{"compound": "InSrP", "space_group": "P4/nmm, tetragonal", "method": "r2SCAN", "volume [Å³ per atom]": 29}
{"compound": "strontium carbonate", "space_group": "Ama2, orthorhombic", "method": "r2SCAN", "volume [Å³ per atom]": 14, "lab value": "SrCO3 (Pnma): volume 12.84 Å³/atom (diffraction)"}
{"compound": "Zr3C2", "space_group": "R-3m, rhombohedral", "method": "SevenNet-l3i5 (machine-learned potential)", "volume [Å³ per atom]": 16}
{"compound": "beta-cristobalite silicon(IV) oxide", "space_group": "I-42d, tetragonal", "method": "HSE06", "volume [Å³ per atom]": 15, "lab value": "SiO2 (P3221): volume 12.58 Å³/atom (298 K, diffraction)"}
{"compound": "LuHCl", "space_group": "R-3m", "method": "rVV10", "volume [Å³ per atom]": 17}
{"compound": "RhTaSi", "space_group": "Pnma, orthorhombic", "method": "PBEsol", "volume [Å³ per atom]": 14, "lab value": "volume 14.51 Å³/atom (diffraction)"}
{"compound": "tin(IV) oxide", "space_group": "Fd-3m, cubic", "method": "rigid-ion Morse (force field)", "volume [Å³ per atom]": 15, "lab value": "SnO2 (P42/mnm): volume 11.97 Å³/atom (diffraction)"}
{"compound": "Cu3Ni3Mn2", "space_group": "R32, rhombohedral", "method": "r2SCAN", "volume [Å³ per atom]": 12}
{"compound": "FeCo2Ge", "space_group": "Pm-3m, cubic", "method": "r2SCAN", "volume [Å³ per atom]": 12}
{"compound": "BaRuZnP", "space_group": "P4/nmm", "method": "r2SCAN", "volume [Å³ per atom]": 24}
{"compound": "Ag2GeS3", "space_group": "Cmc2_1, orthorhombic", "method": "PBEsol", "volume [Å³ per atom]": 22, "lab value": "volume 22.06 Å³/atom (diffraction)"}
{"compound": "Zn4Pd4Ba3", "space_group": "I-43m, cubic", "method": "PBEsol", "volume [Å³ per atom]": 23}
{"compound": "Zn2Ir4TiHf", "space_group": "I-4m2, tetragonal", "method": "MACE-MPA-0 (machine-learned potential)", "volume [Å³ per atom]": 15}
{"compound": "Ni2CuAl4", "space_group": "R3m", "method": "r2SCAN", "volume [Å³ per atom]": 13}
{"compound": "Hf2Bi3Sb3", "space_group": "Cm", "method": "r2SCAN", "volume [Å³ per atom]": 26}
{"compound": "Sc4CSe3", "space_group": "I4/mmm, tetragonal", "method": "r2SCAN", "volume [Å³ per atom]": 19}